First-principles data

Compound	Symmetry	System	Method	Remark	Result	experimental value
ordered Ba0.5Sr0.5TiO3	Amm2	N replacing O (NO) (site 3 of 3), with 16.7% nitrogen	PBEsol	-	lattice constant a 7.963 Å; lattice constant b 5.596 Å; lattice constant c 5.597 Å; mean distance from the doped site to its 2 nearest neighbours 1.948 Å; change in volume per atom 1.239 %	-
rhombohedral LaGaO3	R-3c	(11-20) surface, 11.1 Å film	PBEsol+D3	doubtful: it includes the strain energy of another functional's geometry	surface energy 1.5 J/m²	-
SnSi2O6	C2	neutral missing Sn atom (VSn), calculated in a cell of 36 atoms	PBE	-	net spin moment of the cell 4.001 μB; largest spin moment on one atom 0.672 μB	-
Bi2Te2Se	R-3m	two-dimensional crystal, 3-layer	PBE+D3(BJ)	-	mean distance to the nearest neighbour 3.051 Å; height between the outermost atoms 27.05 Å; mean spacing of the layers 9.912 Å	-
kesterite-type Cu2ZnGeSe4	-	neutral native Se interstitial (Se_i), 32-atom supercell, referenced to the pure elements	MACE-MPA-0 (machine-learned potential)	-	formation energy 1.7 eV	-
ordered Zr1.5Ti0.5N (010) surface	Amm2	3.8 Å thick layer	PBEsol	-	density of states within about 0.2 eV of the Fermi level 0.872 states/eV per atom	-
TiZrN2	P4/mmm	-	optB88-vdW	-	density of states within about 0.2 eV of the Fermi level 0.426 states/eV per atom; mean Fermi velocity 7.124 10⁵ m/s	-
cubic BaCl2	Fm-3m	K replacing Ba (KBa), with 12.5% potassium	PBEsol	doubtful	net spin moment of the cell 0.293 μB; largest spin moment on one atom 0.024 μB	-
ScYN2	-	film with its surfaces parallel to the (11-20) planes, ca. 8 Å thick	PBEsol	-	lattice constant a 4.742 Å; lattice constant b 6.634 Å; mean distance to the nearest neighbour 2.129 Å; height between the outermost atoms 5.915 Å	-
Li2Zn2AsP	P-4m2	-	LDA	-	volume 16 Å³ per atom	-
ordered Sc0.75Al0.25N	C2/m	neutral missing Al atom (VAl), 32-atom supercell, referenced to the pure elements	PBEsol	doubtful	formation energy 7.8 eV	-
zircon ThGeO4 (110) surface	-	12.8 Å thick layer	rVV10	doubtful: it includes the strain energy of another functional's geometry	surface energy 1.3 J/m²	-
PbFCl-type BaHCl (100) surface	-	10.9 Å thick layer	PBE	-	electron affinity 1.2 eV	-
chalcopyrite CdGeAs2 (110) surface	-	6.3 Å thick layer	PBE	-	computed band gap 0.4 eV	bulk CdGeAs2 (I-42d): band gap 0.57 eV
vacancy-ordered double perovskite Cs2PtBr6 (110) surface	Fm-3m	7.8 Å thick layer	PET-OMAD-S (machine-learned potential)	-	surface energy 0.1 J/m²	-
rutile GeO2	-	neutral missing Ge atom (VGe), 24-atom host supercell, Ge-rich regime	PBEsol	-	formation energy 11.7 eV	-
MnSb2F12	-	sheet	PBEsol+U	-	electron affinity 5.9 eV	-
ordered InSe0.5S0.5 (100) surface	Pmn2_1	4.1 Å thick layer	PBE	-	ionization energy 5.6 eV	-
TiCoSi (10-10) surface	P-62m	20.6 Å thick layer	LDA	-	work function 4.0 eV	-
GaAl2N3	P63mc	Ge substituting for Al (site 2 of 2), 1 in 16	PBEsol+D3	doubtful: it includes the strain energy of another functional's geometry	substitution energy 4.6 eV	-
ordered Cd0.5Hg0.5Te (11-20) surface	P3m1	4.6 Å thick layer	PBEsol	-	ionization energy 5.4 eV	-
zinc-blende GaP	F-43m	(110) surface, 7.8 Å film	PBE	-	ionization energy 5.4 eV	ionisation energy 5.95 eV ((110) face)
Pb4SnS4Se	I4mm	(100) surface, 8.5 Å film	HSEsol	-	computed smallest direct gap 1.758 eV	-
CdZrN2 (10-10) surface	R-3m	3.8 Å thick layer	HSE06@PBE	-	electron affinity 4.1 eV	-
WC-type ZrS (11-20) surface	P-6m2	6.9 Å thick layer	PBE	-	work function 3.4 eV	-
Cd3GeS4	R3m	-	PBEsol	-	density 5.645 g/cm³; mean distance to the nearest neighbour 2.564 Å; lattice constant a 7.629 Å; lattice constant c 9.421 Å; mean distance from Ge to its 6 nearest neighbours 2.707 Å; mean distance from Cd to its 6 nearest neighbours 2.711 Å	-
tetragonal SrWO4	-	neutral missing W atom (VW), calculated in a cell of 24 atoms	LAK	-	net spin moment of the cell 6 μB; largest spin moment on one atom 1.356 μB	-
IrNiGe2	Pmn2_1	-	PBE	-	lattice constant a 3.632 Å; lattice constant b 5.388 Å; lattice constant c 6.140 Å; density 10.95 g/cm³; mean distance to the nearest neighbour 2.430 Å; shortest distance between two atoms 2.430 Å	-
B2 CsH (110) surface	-	5.4 Å thick layer	PBE	-	distance between the film's outermost nuclei 2.680 Å; shortest distance between two atoms 3.108 Å	-
ZrMoIr2Si2 (100) surface	Pmn2_1	5.7 Å thick layer	LDA	-	work function 4.5 eV	-
Pb2Ti2O5S	Amm2	-	PBE	-	lattice constant a 3.720 Å; lattice constant b 8.809 Å; lattice constant c 9.761 Å; density 6.459 g/cm³; mean distance to the nearest neighbour 2.050 Å; mean distance from Pb to its 4 nearest neighbours 2.606 Å	-
Ba2Pd4BiAs3	I4mm	-	r2SCAN	-	density of states within about 0.4 eV of the Fermi level 0.514 states/eV per atom	-